First-principles data

- trigonal V₆Ge₂P (space group P31m, No. 157), neutral Vac(Ge) defect, 27-atom supercell: MS0 density of states N(E) averaged over approximately E_F ± 0.4 eV 0.686 states/eV per atom
- rhombohedral Ti₄C₃O (space group R3̄m, No. 166): r2SCAN formation energy per atom -1.53 eV per atom
- monoclinic Ta₅Mo₃ (010) surface (space group C2/m, No. 12), 8.0 Å thick: PBEsol E_surf 3.39 J m-2
- monoclinic ordered HgAl₀.₅Ga₁.₅Se₂ (space group Cm, No. 8): r2SCAN aggregate compressional wave velocity V_P 2.458 km/s, polycrystalline transverse sound velocity 1.381 km/s, Debye temperature Θ_D from the average sound velocity 151.1 K
- tetragonal Ba₂CoN₂ (001) surface (space group I4/mmm, No. 139), 19.0 Å thick: PBEsol E_surf 0.46 J m-2
- rhombohedral KLi₂AsBr₆ (112̄0) surface (space group R3̄, No. 148), 13.4 Å thick: LDA electron affinity χ 4.26 eV
- hexagonal Cu₁₀Sn₃ (space group P6₃/m, No. 176), Ni(Cu) defect (site 2 of 4), 1 out of 20: r²SCAN+rVV10 (remark: doubtful) ΔE_sub -0.05 eV
- Zr3TiTe8 (space group R-3m): rVV10 arithmetic mean of the Voigt and Reuss shear moduli 11.33 GPa, E_VRH 29.97 GPa, c11 65.56 GPa, c12 17.12 GPa, c13 14.49 GPa, c33 38.08 GPa
- monoclinic Mg₂HgSe₃ (010) surface (space group Cc, No. 9), 19.1 Å thick: MVS electron affinity χ 3.92 eV
- monoclinic Ca₃Pt₂Ga₉ (space group C2/m, No. 12): HSE12s density of states N(E) averaged over approximately E_F ± 0.4 eV 0.264 states/eV per atom
- trigonal Na₉TaV₂Te₁₂ (space group P3m1, No. 156): r²SCAN+D3(BJ)-ATM electron effective mass 0.58 m_0
- Zr3AlC2 MAX phase (space group P63/mmc): optB88-vdW density of states N(E) averaged over approximately E_F ± 0.4 eV 0.324 states/eV per atom
- VW, (001) thin film, ≈9-Å-thick layer, film plane {110} in the underlying cubic frame: r2SCAN WF 4.93 eV
- cubic MnCo₂Sn (space group Fm3̄m, No. 225), Na(Sn) defect, 1 out of 8: PBEsol density of states N(E) averaged over approximately E_F ± 0.4 eV 0.591 states/eV per atom, spin polarisation in the vicinity of the Fermi level 43.01 %, net magnetic moment of the simulation cell (spin only) 37.48 Bohr magnetons, largest local magnetic moment (spin contribution) 3.051 Bohr magnetons
- cubic CaCu₆O₈ (space group Fm3̄m, No. 225), neutral Hᵢ defect, 30-atom supercell: r²SCAN+D4 density of states N(E) averaged over approximately E_F ± 0.4 eV 0.414 states/eV per atom
- MgTa2O6 (space group P42/mnm), Fe substituting for Mg, 1 in 4: HSE06 (remark: doubtful) calculated widest band gap in the vicinity of the Fermi level 2.516 eV [experiment: MgTa2O6 (P42/mnm): optical gap = 4.28 eV (at an unstated temperature, from the absorption edge in transmission, on a single crystal)]
- orthorhombic BiSbTe₃ (space group Pmn2₁, No. 31): vdW-DF-cx (remark: doubtful: it includes the strain energy of another functional's geometry) formation energy per atom -0.12 eV per atom
- monoclinic yttrium niobate, Mo(Y) defect, 1 out of 4: GW (G₀W₀@r²SCAN) (remark: doubtful) calculated widest band gap in the vicinity of the Fermi level 2.547 eV [experiment: undoped YNbO4 (C2/c): band gap = 4.1 eV]
- hexagonal PtAu₁₅ (space group P6̄m2, No. 187): r²SCAN-L density of states N(E) averaged over approximately E_F ± 0.4 eV 0.308 states/eV per atom
- tetragonal ordered TiVGe₀.₅Si₀.₅ (space group P4mm, No. 99), neutral Vac(Ge) defect, 24-atom supercell: r2SCAN density of states N(E) averaged over approximately E_F ± 0.4 eV 0.727 states/eV per atom
- tetragonal CaGa₃Al (space group I4mm, No. 107): PET-OMat-S (machine-learned potential) volume per atom 21.0 Å^3/atom
- In3Ga3P4Sb2 (space group Pmm2), S substituting for P (site 4 of 4), 1 in 8: HSE06 calculated widest band gap in the vicinity of the Fermi level 0.529 eV, calculated gap between the highest occupied and lowest unoccupied levels 0.000 eV
- tetragonal spinel ZnV₂O₄, Ga(V) defect, 1 out of 8: r2SCAN density of states N(E) averaged over approximately E_F ± 0.4 eV 0.179 states/eV per atom, spin polarisation in the vicinity of the Fermi level 22.12 %, net magnetic moment of the simulation cell (spin only) 2 Bohr magnetons, largest local magnetic moment (spin contribution) 1.564 Bohr magnetons
- trigonal KRuTeO₆ (space group P312, No. 149), neutral Ruᵢ defect, 27-atom supercell, referenced to the pure elements: HSE06 (remark: not the ground state; doubtful: it includes the strain energy of another functional's geometry) defect formation energy -1.55 eV